formula  space group  case  functional  remark  result  measured
RbIn2ClBr2  No. 139  with the lattice vectors of KIn2ClBr2  GW (G0W0@r²SCAN)  -  computed smallest valence-to-conduction band gap at the same k-point 2.921 eV  -
Mg2Zn2S3Se  Pm  +1.6% uniaxial strain along [010], other dimensions held  DFT-HSE06  -  computed smallest valence-to-conduction band gap at the same k-point 3.369 eV  -
lead titanate  No. 12  -  DFT-HSE06  doubtful  computed smallest valence-to-conduction band gap at the same k-point 3.961 eV  -
ScNaTe2  No. 164  -  GW (G0W0@r²SCAN)  -  computed smallest valence-to-conduction band gap at the same k-point 2.553 eV  -
LaIrSiO  No. 129  -  HSEsol  doubtful  computed smallest valence-to-conduction band gap at the same k-point 0.813 eV  -
Ga3AlPAs3  No. 156  -  DFT (LDA)  -  computed smallest valence-to-conduction band gap at the same k-point 0.685 eV  -
Li2RaSiSe4  No. 121  -  MS0  -  computed smallest valence-to-conduction band gap at the same k-point 2.745 eV  -
GaAlAs2  P2/m  -  M06-2X  -  computed smallest valence-to-conduction band gap at the same k-point 2.837 eV  -
BaScSiF  No. 129  ε_biax = -1.5% in the (100) plane  optB88-vdW  -  computed smallest valence-to-conduction band gap at the same k-point 0.505 eV  -
AgPO3  C2/m  on the lattice of AgAsO3  DFT-HSE06  -  computed smallest valence-to-conduction band gap at the same k-point 2.236 eV  -
Al2B3As3Sb2  No. 44  pressure: 8 GPa  HISS  doubtful  computed smallest valence-to-conduction band gap at the same k-point 0.200 eV  -
cadmium oxide  No. 216  pressure: 9 GPa  DFT-HSE06  -  computed smallest valence-to-conduction band gap at the same k-point 1.006 eV  CdO (Fm-3m) at ambient pressure: smallest direct gap 2.2 eV
KNaS  No. 129  -  DFT-PBEsol  -  computed smallest valence-to-conduction band gap at the same k-point 2.526 eV  -
chalcopyrite silver gallium sulfide  No. 122  +3% biaxial (110) strain at constant perpendicular cell length  DFT-HSE06  -  computed smallest valence-to-conduction band gap at the same k-point 2.070 eV; E_strain 16.63 meV per atom; mean in-plane normal stress in the tension-positive convention 3.805 GPa  unstrained AgGaS2 (chalcopyrite, I-42d): band gap 2.55 eV
Sn2S3Te  No. 164  ε_biax = -0.5% in the (0001) plane  DD-r²SCANH  -  computed smallest valence-to-conduction band gap at the same k-point 1.389 eV  -
As2S5  Fdd2  -  r²SCAN0  -  computed smallest valence-to-conduction band gap at the same k-point 4.126 eV  -
cubic zirconia  No. 225  -  DFT (LDA)  -  computed smallest valence-to-conduction band gap at the same k-point 3.793 eV  ZrO2 (monoclinic, P21/c): smallest direct gap 5.3 eV (electron energy loss spectroscopy)
AgCd2AlTe4  No. 121  ε_biax = +3% in the (001) plane  r²SCAN+D3(BJ)-ATM  -  computed smallest valence-to-conduction band gap at the same k-point 1.326 eV  -
wurtzite beryllium oxide  No. 186  pressure: 6 GPa  DFT-HSE06  -  computed smallest valence-to-conduction band gap at the same k-point 9.821 eV  BeO (P63mc) at ambient pressure: band gap 10.6 eV
MgHg3S3Te  No. 31  with the lattice vectors of CdHg3S3Te  DFT-HSE06  -  computed smallest valence-to-conduction band gap at the same k-point 1.091 eV  -
Ga2TaAsO8  No. 65  ε_biax = -2.4% in the (010) plane  DFT-HSE06  -  computed smallest valence-to-conduction band gap at the same k-point 3.468 eV; E_strain 25.41 meV per atom; mean in-plane normal stress in the tension-positive convention -17.47 GPa  -
Zn6S2Te3Se  No. 1  -  DFT-HSE06  -  computed smallest valence-to-conduction band gap at the same k-point 2.157 eV; hole eff. mass (directional harmonic avg.) 0.343 m_e  -
Hf2TiSiO8  No. 119  -  DFT-HSE06  -  computed smallest valence-to-conduction band gap at the same k-point 5.526 eV  -
SiSSe  No. 46  ε_biax = +2% in the (010) plane  B1WC  -  computed smallest valence-to-conduction band gap at the same k-point 3.839 eV  -
InGaAlP3  No. 20  -  GW (G0W0@r²SCAN)  -  computed smallest valence-to-conduction band gap at the same k-point 2.242 eV  -
LiBaAs  P-6m2  -  PBEsol0  -  computed smallest valence-to-conduction band gap at the same k-point 1.879 eV  -
MgCd3SeTe3  No. 156  uniaxial [11-20] strain of -0.75%  HSEsol  -  computed smallest valence-to-conduction band gap at the same k-point 1.337 eV; E_strain 0.232 meV per atom; uniaxial tensile stress (negative in compression) -0.311 GPa  -
AlGa2N3  No. 44  -  DFT (LDA)  -  computed smallest valence-to-conduction band gap at the same k-point 2.652 eV  AlGa2N3 (alloy, P63mc): band gap 4.09 eV (film, photoluminescence peak)
In3GaAl2P6  No. 115  -  GW (G0W0@PBEsol)  -  computed smallest valence-to-conduction band gap at the same k-point 2.100 eV  -
Ba3Mg2Cu2As4  No. 164  -  evGW@r²SCAN  -  computed smallest valence-to-conduction band gap at the same k-point 1.159 eV  -
Rb3KS2  P-4m2  -  DFT-HSE06  -  computed smallest valence-to-conduction band gap at the same k-point 2.999 eV  -
Sr6SSe3Te2  No. 12  -  PBE0+SOC  -  computed smallest valence-to-conduction band gap at the same k-point 3.340 eV  -